K2ScHCl6 [C2/m] | r²SCAN+rVV10 shifted to the HSE06 gap | optical absorption edge at 1 μm⁻¹ (direct transitions only): 5.38 eV | calculated absorption onset energy minus bandgap: 0.02 eV | optical absorption edge at 10 μm⁻¹ (direct transitions only): 5.61 eV | α at 589 nm (direct transitions only): 0.00 per μm | ideal PCE at 0.5 μm absorber thickness (direct transitions only): 0.0 %
C16H10ClN3O2Zn [P21/m] | r²SCAN+rVV10 | Bader partial charge averaged over Zn sites: 1.26 e | Bader partial charge averaged over C sites: 0.31 e | Bader partial charge averaged over O sites: -1.26 e | Bader partial charge averaged over N sites: -1.33 e | Bader partial charge averaged over H sites: 0.11 e | Bader partial charge averaged over Cl sites: -0.70 e
tetragonal B$_{4}$Np [P4/mbm] | r2SCAN | shortest B–B bond length: 1.64 Å | Np–B nearest-neighbor distance: 2.74 Å
monoclinic CuF$_{8}$K$_{2}$Rb [P2/m] | r²SCAN shifted to the HSE06 gap | calculated absorption onset energy minus bandgap: 0.59 eV | optical absorption edge at 10 μm⁻¹ (direct transitions only): 3.90 eV | α at 589 nm (direct transitions only): 0.00 per μm | ideal PCE at 0.5 μm absorber thickness (direct transitions only): 5.3 %
rhombohedral Ag$_{3}$Cr$_{8}$MnS$_{16}$ [R3m] | r2SCAN | local magnetic moment on Mn: 4.02 μB
tetragonal CsFI$_{2}$Pb [P4/mmm] | HSE06 | calculated minimum direct band gap: 2.20 eV | calculated SOC-corrected band gap: 1.13 eV | calculated minimum direct band gap with spin-orbit coupling: 1.13 eV
weberite-type Ba$_{2}$O$_{7}$U$_{2}$ | r²SCAN+U shifted to the HSE06 gap | static refractive index n(0): 1.98 | ion-clamped dielectric constant: 3.93 | real refractive index (589 nm): 2.02 | optical birefringence (λ → ∞): 0.031 | birefringence value (Δn) at λ = 589 nm: 0.033 | V$_{d}$: 34
monoclinic CaGePt [P2$_{1}$/c] | r2SCAN | Pt 5d orbital occupancy per atom: 9.2 | band center ε_5d − E$_{F}$ of occupied Pt states: -3.75 eV | Ge 4s orbital occupancy per atom: 1.6 | band center ε_4s − E$_{F}$ of occupied Ge states: -9.12 eV | Ge 4p orbital occupancy per atom: 3.3 | band center ε_4p − E$_{F}$ of occupied Ge states: -3.44 eV
trigonal F$_{6}$KRbTc [P$\bar{3}$1c] | r2SCAN | energy above hull (E$_{hull}$): 45 meV atom⁻¹ | cohesive energy per atom: 4.28 eV per atom | mass per unit volume: 3.52 g/cc
MgGaGe [R-3m] | r2SCAN | average volume per atom: 20.9 Å³ per atom
monoclinic Se$_{3}$Y [C2] | r²SCAN+rVV10 | effective mass of electrons: 0.69 m₀
BaPdIn2Sn [I4mm] | r2SCAN | reflectance at 450 nm: 53 % | reflectance at 550 nm: 58 % | reflectance at 633 nm: 57 % | reflectance at 650 nm: 56 %
triclinic C$_{17}$H$_{15}$N$_{5}$O$_{2}$ [P1] | r²SCAN with spin–orbit coupling | VB spin splitting: 1 meV | energy separation of the spin-split conduction bands: 0.00 meV
C18H22CuN4O8 [P-1] | r²SCAN+rVV10 | energy above hull (E$_{hull}$): 170 meV atom⁻¹ | cohesive energy per atom: 4.85 eV per atom | mass per unit volume: 1.78 g/cc
hexagonal CSbZr$_{2}$ [P6$_{3}$/mmc] | r2SCAN | main component V$_{zz}$ of the EFG tensor at Sb: -20.9 ×10²¹ V/m² | (V$_{xx}$ − V$_{yy}$)/V$_{zz}$ at the Sb site: 0.00 | magnitude of the Sb quadrupole coupling constant: 274 MHz | maximum antimony nuclear quadrupole resonance (NQR) frequency: 82.3 MHz
tetragonal Au$_{2}$CaLa$_{2}$ [P4/mbm] | r2SCAN | heat of formation: -0.74 eV per atom
tetragonal Bi$_{3}$NiPd$_{12}$ [P4/mmm] | r2SCAN | Ni 3d orbital occupancy per atom: 8.6 | band center ε_3d − E$_{F}$ of occupied Ni states: -2.23 eV | Pd 4d orbital occupancy per atom: 9.4 | band center ε_4d − E$_{F}$ of occupied Pd states: -2.73 eV | Bi 6s orbital occupancy per atom: 1.7 | band center ε_6s − E$_{F}$ of occupied Bi states: -11.36 eV
Y2TaNbGe2 [P-4m2] | r2SCAN | interband ε$_{2}$ at 3 eV: 18 | interband ε$_{2}$ at 5 eV: 8.4
monoclinic CsGaS$_{3}$ [P2$_{1}$/c] | r²SCAN+rVV10 | calculated minimum direct band gap: 2.91 eV; vs experiment: optical gap = 2.78 eV (at an unstated temperature, by diffuse reflectance spectroscopy, on a powder)
rhombohedral AcClTl [R$\bar{3}$m] | r²SCAN+rVV10 | effective mass of electrons: 0.24 m₀
CaIr2In3 [Cmcm] | r2SCAN | interband ε$_{2}$ at 0.5 eV: 83 | interband ε$_{2}$ at 0.75 eV: 42 | interband ε$_{2}$ at 1 eV: 25 | interband ε$_{2}$ at 1.25 eV: 17 | interband ε$_{2}$ at 1.5 eV: 13 | interband ε$_{2}$ at 2 eV: 14
triclinic C$_{16}$H$_{32}$In$_{2}$N$_{4}$ [P$\bar{1}$] | r²SCAN with spin–orbit coupling | VB spin splitting: 0.00 meV | coefficient α of the SOC-induced valence-band spin splitting: 0.00 eV Å | energy separation of the spin-split conduction bands: 0.00 meV | SOC-induced spin-splitting parameter α (conduction band): 0.00 eV Å
Ti2ZnIn [P4/mmm] | r2SCAN | Ti 3d projected DOS at the Fermi level (states/eV per Ti atom): 0.39 | Zn 3d projected DOS at the Fermi level (states/eV per Zn atom): 0.008 | In 5s projected DOS at the Fermi level (states/eV per In atom): 0.002 | In 5p projected DOS at the Fermi level (states/eV per In atom): 0.13
RaAg2GeS4 [I-42m] | r2SCAN | Bader partial charge averaged over Ag sites: 0.40 e | Bader partial charge averaged over Ra sites: 1.56 e | Bader partial charge averaged over Ge sites: 1.44 e | Bader partial charge averaged over S sites: -0.95 e
Ba4PdAu2 [C2/m] | r2SCAN | heat of formation: -0.60 eV per atom
monoclinic Ge$_{2}$La$_{2}$Ni [C2/m] | r2SCAN | average Bader volume per La atom: 24.1 Å3 | average Bader volume per Ni atom: 17.0 Å3 | average Bader volume per Ge atom: 24.8 Å3
tetragonal HfIr$_{5}$Nb$_{4}$ [P4/mmm] | r2SCAN | Nb–Ir nearest-neighbor distance: 2.80 Å | Hf–Ir nearest-neighbor distance: 2.81 Å
orthorhombic CClNPbS [Pnma] | r2SCAN | C–N nearest-neighbor distance: 1.18 Å | C–S nearest-neighbor distance: 1.63 Å | Pb–N nearest-neighbor distance: 2.77 Å | Pb–Cl nearest-neighbor distance: 2.90 Å
tetragonal CsMnNa$_{2}$O$_{4}$ [I$\bar{4}$2m] | r²SCAN+U | net magnetization: 0.00 Bohr magnetons per atom
triclinic F$_{3}$Ge$_{3}$O$_{4}$P [P1] | r2SCAN | B/G: 1.38 | longitudinal elastic wave velocity (v$_{l}$): 2.73 km s⁻¹ | sound velocity v$_{T}$ (shear mode): 1.66 km s⁻¹ | mean acoustic wave velocity: 1.84 km s⁻¹ | Debye temperature (Θ$_{D}$): 215 K | κ$_{min}$: 0.52 W/m·K
tetragonal GeIn$_{3}$Pt$_{4}$Y$_{2}$ [P$\bar{4}$m2] | r2SCAN | interband ε$_{2}$ at 0.5 eV: 58 | interband ε$_{2}$ at 0.75 eV: 56 | interband ε$_{2}$ at 1 eV: 36 | interband ε$_{2}$ at 1.25 eV: 33 | interband ε$_{2}$ at 1.5 eV: 26 | interband ε$_{2}$ at 2 eV: 15
NaCa2PuBr8 [P2/m] | r²SCAN+rVV10 | effective mass of electrons: 28.00 m₀